Cs2CuAsBr6 in Fm-3m
functional: PBE
lattice constant a: 10.82 Å
density ρ: 4.628 g/cm³
mean nearest-neighbour distance: 2.922 Å

anatase TiO$_2$ in No. 141
functional: PBE
lattice constant a: 3.803 Å
unit-cell edge length c: 9.712 Å
density ρ: 3.777 g/cm³
mean nearest-neighbour distance: 1.948 Å
measured: a = 3.782, c = 9.502 Å (anatase, single crystal, diffraction), density = 3.87 g/cm³ (anatase, specific gravity)

MoReP2Cl2 in P-6m2, at 1 GPa
functional: PBE+D3(BJ)
lattice constant a: 2.975 Å
unit-cell edge length c: 12.70 Å
density ρ: 7.083 g/cm³
mean nearest-neighbour distance: 2.497 Å
shortest P–neighbor distance in the first coordination shell: 2.459 Å
maximum distance from P to its first-shell neighbors: 2.459 Å

GeSiS$_4$ in No. 115
functional: PBE+D3(BJ)
lattice constant a: 3.416 Å
unit-cell edge length c: 10.94 Å
density ρ: 2.980 g/cm³
mean nearest-neighbour distance: 2.202 Å

CuCr2O4 in Fd-3m
functional: PBE
lattice constant a: 8.371 Å
density ρ: 5.243 g/cm³
mean nearest-neighbour distance: 1.988 Å
measured: a = 8.35 Å (spinel); CuCr2O4 (tetragonal, I41/amd): density = 5.4 g/cm³ (298 K)

B2 RuAl in Pm-3m
functional: PBE
lattice constant a: 3.003 Å
density ρ: 7.849 g/cm³
mean nearest-neighbour distance: 2.601 Å
measured: a = 2.992 Å (quoted from Fleischer et al.), density = 7.87 g/cm³ (CsCl type (B2), theoretical density)

Mn$_2$NCl in No. 156, -1.2% (0001) biaxial strain
functional: PBE
lattice constant a: 3.135 Å
unit-cell edge length c: 6.146 Å
density ρ: 5.058 g/cm³
mean nearest-neighbour distance: 1.988 Å
shortest Cl–neighbor distance in the first coordination shell: 2.444 Å
maximum distance from Cl to its first-shell neighbors: 2.477 Å

Ta$_2$O$_5$ in No. 65, uniaxial strain ε = -2% along [010]
functional: PBE
lattice constant a: 3.910 Å
b: 12.88 Å
unit-cell edge length c: 3.886 Å
density ρ: 7.500 g/cm³
mean nearest-neighbour distance: 1.942 Å
shortest Ta–neighbor distance in the first coordination shell: 1.897 Å
measured: unstrained Ta2O5 (tetragonal (high)): density = 8.5 g/cm³

In$_2$TeSe, 2D sheet
functional: PBEsol
lattice constant a: 4.144 Å
b: 21.44 Å
mean nearest-neighbour distance: 2.702 Å
geometric thickness (center to center of the outermost atoms): 5.690 Å

H$_2$CdO$_2$ in No. 164
functional: PBE+D3(BJ)
lattice constant a: 3.553 Å
unit-cell edge length c: 4.583 Å
density ρ: 4.853 g/cm³
mean nearest-neighbour distance: 1.247 Å
shortest Cd–neighbor distance in the first coordination shell: 2.331 Å
maximum distance from Cd to its first-shell neighbors: 2.331 Å
measured: a = 3.499 Å (brucite type), density = 4.79 g/cm³ (given as specific gravity)

Al3B5N8 in Cm
functional: r²SCAN
lattice constant a: 9.677 Å
b: 5.512 Å
unit-cell edge length c: 4.827 Å
density ρ: 3.401 g/cm³
mean nearest-neighbour distance: 1.639 Å
conventional-cell β: 110.5 deg

MoW$_2$S$_3$Se$_3$, 2D sheet
functional: PBEsol
lattice constant a: 3.207 Å
b: 16.63 Å
mean nearest-neighbour distance: 2.432 Å
geometric thickness (center to center of the outermost atoms): 3.423 Å
shortest W–neighbor distance in the first coordination shell: 2.384 Å
maximum distance from W to its first-shell neighbors: 2.532 Å